{"compound": "tetragonal magnesium ferrite", "space_group": "P4122", "measured": "MgFe2O4 (magnesioferrite, Fd-3m): formation enthalpy = -1427 kJ/mol (298.15 K)", "method": "r2SCAN", "formation energy [eV per atom]": -2.08}
{"compound": "tetragonal Sc4Mg3Zn", "space_group": "P4/mmm", "method": "PBEsol", "formation energy [eV per atom]": -0.11}
{"compound": "orthorhombic barium metaniobate", "space_group": "Pmma", "method": "r2SCAN", "formation energy [eV per atom]": -3.10}
{"compound": "triclinic CuAl2Se3I", "space_group": "P1", "method": "HSE06", "formation energy [eV per atom]": -0.79}
{"compound": "monoclinic Y3C2", "space_group": "C2/m", "method": "r2SCAN", "formation energy [eV per atom]": -0.41}
{"compound": "AsSe2", "space_group": "C2", "method": "r2SCAN+rVV10", "formation energy [eV per atom]": -0.10}
{"compound": "lithium niobate-type magnesium titanium trioxide", "measured": "MgTiO3 (R-3): formation enthalpy = -1572 kJ/mol (powder, 298 K, quoted from thermochemical tables)", "method": "HSE06", "formation energy [eV per atom]": -3.07}
{"compound": "orthorhombic Ca2ZnSi3", "space_group": "Fmmm", "method": "r2SCAN", "formation energy [eV per atom]": -0.50}
{"compound": "monoclinic rubidium bichromate", "space_group": "C2/c", "method": "r2SCAN", "formation energy [eV per atom]": -2.03}
{"compound": "hexagonal KPr3Se4", "space_group": "P63/mmc", "method": "r2SCAN+rVV10", "formation energy [eV per atom]": -2.07}
{"compound": "tetragonal V3Mo5", "space_group": "P4/mmm", "method": "r2SCAN", "formation energy [eV per atom]": -0.13}
{"compound": "SrMgSn", "space_group": "Pnma", "method": "r2SCAN", "formation energy [eV per atom]": -0.67}